Calculated properties

2H-niobium ditelluride
functional: r²SCAN+D3(BJ)
volume: 27.2 Å³ per atom
lab value: NbTe2 (C2/m): volume 26.20 Å³/atom (diffraction)

PdCuSn2 in P3m1
functional: DFT-PBEsol
volume: 19.0 Å³ per atom

Ti2PbBaO6 in No. 38
functional: SevenNet-0 (machine-learned potential)
volume: 13.3 Å³ per atom

MgHfHg6 in P-6m2
functional: DFT-PBE
volume: 22.3 Å³ per atom

GeZrTi2O8 in No. 115
functional: DFT-PBEsol
volume: 10.1 Å³ per atom

NaH6TeO6F in No. 146
functional: PET-OMAD-S (machine-learned potential)
volume: 9.4 Å³ per atom

ordered Mg0.5Zn0.5Se in No. 8, -2.4% uniaxial strain along [001]
functional: DFT-PBEsol
volume: 24.1 Å³ per atom

Li3Ni3AgO8 in R-3m, +3% biaxial strain in the (0001) plane
functional: DFT-PBEsol
volume: 9.6 Å³ per atom

Mg3GeO4 in No. 8
functional: rev-vdW-DF2
volume: 10.9 Å³ per atom

HgMg3S3Se in P3m1
functional: MACE-MPA-0 (machine-learned potential)
volume: 25.2 Å³ per atom

B2NP in Amm2
functional: DFT (LDA)
volume: 12.0 Å³ per atom

LuIn2Bi2As in P-6m2, at 1 GPa
functional: DFT (LDA)
volume: 33.7 Å³ per atom

Na2NF in No. 187, at 5 GPa
functional: DFT-PBEsol
volume: 12.8 Å³ per atom

rubidium hexafluoroarsenate (RbAsF6) in No. 148
functional: DFT (r2SCAN)
remark: doubtful: two programs disagree under PBEsol
volume: 15.0 Å³ per atom

Cu5AgPt2 in No. 65, -0.75% biaxial strain in the (010) plane
functional: DFT-PBEsol
volume: 12.9 Å³ per atom

ordered Hf0.6Zr0.4N in No. 166
functional: DFT (LDA)
volume: 11.4 Å³ per atom

Al2InYN4 in No. 47
functional: PET-MAD-S 1.6 (machine-learned potential)
volume: 11.3 Å³ per atom

rocksalt lead selenide in No. 225
functional: PET-OMAD-S (machine-learned potential)
volume: 28.4 Å³ per atom
lab value: volume 28.45 Å³/atom (120 K, diffraction)

GeSb2Se2Te2 in No. 44, at 0.5 GPa
functional: DFT (r2SCAN)
volume: 29.7 Å³ per atom

Al5CuAg4 in No. 187
functional: EAM (force field)
remark: doubtful: it relaxed to a cell whose proportions differ from the given one's by over 8%
volume: 16.3 Å³ per atom

NbBiBa2O6 in No. 123
functional: revPBE
volume: 16.7 Å³ per atom

ordered Sr0.5Ca0.5 in No. 166
functional: PET-OMat-S (machine-learned potential)
volume: 48.3 Å³ per atom

NbTa3Hf2C6 in No. 6, -2% biaxial strain in the (001) plane
functional: MACE-MPA-0 (machine-learned potential)
volume: 11.3 Å³ per atom

Ga2ScN3 in No. 44
functional: DFT-PBEsol
volume: 12.3 Å³ per atom

ordered CuIn0.5Al1.5 in No. 42
functional: DFT-PBEsol
volume: 15.7 Å³ per atom

Ni3RuSi4 in No. 6, +1% biaxial strain in the (001) plane
functional: DFT-PBE
volume: 12.8 Å³ per atom

MnCuOS in No. 6
functional: PET-OMat-S (machine-learned potential)
remark: doubtful
volume: 14.8 Å³ per atom

cubic trivanadium silicide, -3% biaxial strain in the (111) plane
functional: DFT-PBE
volume: 12.7 Å³ per atom
lab value: unstrained V3Si (Pm-3n): volume 13.30 Å³/atom (diffraction)

Zr2BiKO6 in No. 12
functional: r²SCAN+D3(BJ)
volume: 18.1 Å³ per atom

GaAuLi2 in No. 216
functional: DFT-PBE
volume: 15.1 Å³ per atom
lab value: volume 14.81 Å³/atom (diffraction)

ordered InAs0.5Sb0.5 in No. 21
functional: DFT-PBEsol
volume: 25.1 Å³ per atom

Cd2ZnSeTe2 in P3m1, +0.8% biaxial strain in the (10-10) plane
functional: PET-OMAD-S (machine-learned potential)
volume: 30.3 Å³ per atom